DFT results

crystal  space group  method  result  expt.
Ba3Mg2In9  Immm  r2SCAN  absorption of a small sphere in water (400 to 700 nm) 13 μm²/μm³; absorption of a small sphere in water (700 to 1350 nm) 4.2 μm²/μm³  -
SrHgGeSe₄  Ama2, No. 40  r²SCAN + SOC  r2SCAN gap with the coupling 1.43 eV  band gap 2.42 eV (powder)
CsGaBP₂O₈(OH)  P2₁/c, No. 14  r2SCAN  formation energy -2.33 eV per atom  -
Mo3Ru2N  P4132  r2SCAN  absorption of a small sphere in water (400 to 700 nm) 7.9 μm²/μm³; absorption of a small sphere in water (700 to 1350 nm) 2.6 μm²/μm³  -
MoIr₂Zn₂  Cmmm, No. 65  r2SCAN  resistivity times mean free path along worst axis 14.0 ×10⁻¹⁶ Ω m²  -
Y6Au5Ga  Immm  r2SCAN  resistivity times mean free path along worst axis 17.9 ×10⁻¹⁶ Ω m²  -
Nb₂CuSn  P4/mmm, No. 123  r2SCAN  states at Fermi level with spin-orbit coupling 0.42 per eV per atom  -
CaYRhGe₂  C2/m, No. 12  r2SCAN  formation energy -0.93 eV per atom  -
C₁₁H₈N₃NiS₄  P1̄, No. 2  r²SCAN+rVV10  magnetisation 0.033 T  -
EuGdSe2  R-3m  r²SCAN+rVV10  interband ε2 (3 eV) 1.5; interband ε2 (5 eV) 6.1  -
C3H14AgClN6OS3  P-1  r2SCAN  r2SCAN gap without the coupling 3.26 eV  -
C₁₂H₈Cl₂N₂Pb  C2/c, No. 15  r²SCAN+rVV10  theoretical least direct gap with spin-orbit coupling 2.40 eV  -
ScAgAs₂  P4/nmm, No. 129  r2SCAN  reflectance (450 nm) 47 %; reflectance (550 nm) 51 %; reflectance (633 nm) 53 %; reflectance (650 nm) 52 %  -
C₁₄H₁₀O₆U  C2/m, No. 12  r²SCAN+rVV10 shifted to the HSE06 gap  refractive index at long wavelengths 1.82; electronic permittivity 3.30; refractive index at 589 nm 1.87; birefringence at long wavelengths 0.322; birefringence at 589 nm 0.377; Abbe number 20  -
La₃Ga₂Ge₃  Cmcm, No. 63  r2SCAN  mean Bader basin volume (La) 23.6 Å³; mean Bader basin volume (Ga) 22.7 Å³; mean Bader basin volume (Ge) 25.6 Å³  -
Pd₂Pt₃Cu₂  C2/m, No. 12  r2SCAN  interband ε2 (0.5 eV) 154; interband ε2 (0.75 eV) 83; interband ε2 (1 eV) 56; interband ε2 (1.25 eV) 40; interband ε2 (1.5 eV) 31; interband ε2 (2 eV) 21  -
ScHf₅N₃  C2/m, No. 12  r2SCAN  plasma frequency 2.89 eV; rms Fermi velocity 3.64 ×10⁵ m/s; resistivity times mean free path 23.0 ×10⁻¹⁶ Ω m²; lowest plasma frequency 2.42 eV; highest plasma frequency 3.54 eV; resistivity times mean free path along best axis 15.6 ×10⁻¹⁶ Ω m²  -
YMnNi₄  F4̄3m, No. 216  r²SCAN + SOC  orbital moments (spins along a, Mn) 0.005 μB; orbital moments (spins along a, Ni) 0.030 μB  -
CaMg6NiO8  P4/mmm  r²SCAN+U shifted to the HSE06 gap  onset of direct absorption at 1 per μm 5.27 eV; theoretical onset above band gap 0.37 eV; onset of direct absorption at 10 per μm 5.41 eV; direct absorption at 589 nm 0.00 per μm; efficiency of an ideal solar cell 0.5 μm thick by direct absorption 0.0 %  -
Mg₃Ag₂Ga₉  Immm, No. 71  r2SCAN  width of hyperbolic range 0.00 eV; mean interband ε2 from 800 to 2500 nm 64  -
YCo₂Al₁₀  Cmcm, No. 63  r2SCAN  mean Bader basin volume (Y) 15.4 Å³; mean Bader basin volume (Co) 26.1 Å³; mean Bader basin volume (Al) 13.0 Å³  -
SrPdPt₂  R3̄m, No. 166  r2SCAN  volume 19.2 Å³ per atom  -
cesium zinc phosphate  Pna2₁, No. 33  r2SCAN  electrons per atom (filled shells, Cs 5p) 6.0; band centre from the valence band top (filled shells, Cs 5p) -6.16 eV; electrons per atom (filled shells, Zn 3d) 9.9; band centre from the valence band top (filled shells, Zn 3d) -3.86 eV; electrons per atom (filled shells, P 3p) 1.1; band centre from the valence band top (filled shells, P 3p) -4.81 eV  -
Rb2Hg2CdSe4  C2/m  r²SCAN+rVV10  mean Bader basin volume (Rb) 28.0 Å³; mean Bader basin volume (Hg) 24.4 Å³; mean Bader basin volume (Cd) 19.6 Å³; mean Bader basin volume (Se) 34.6 Å³  -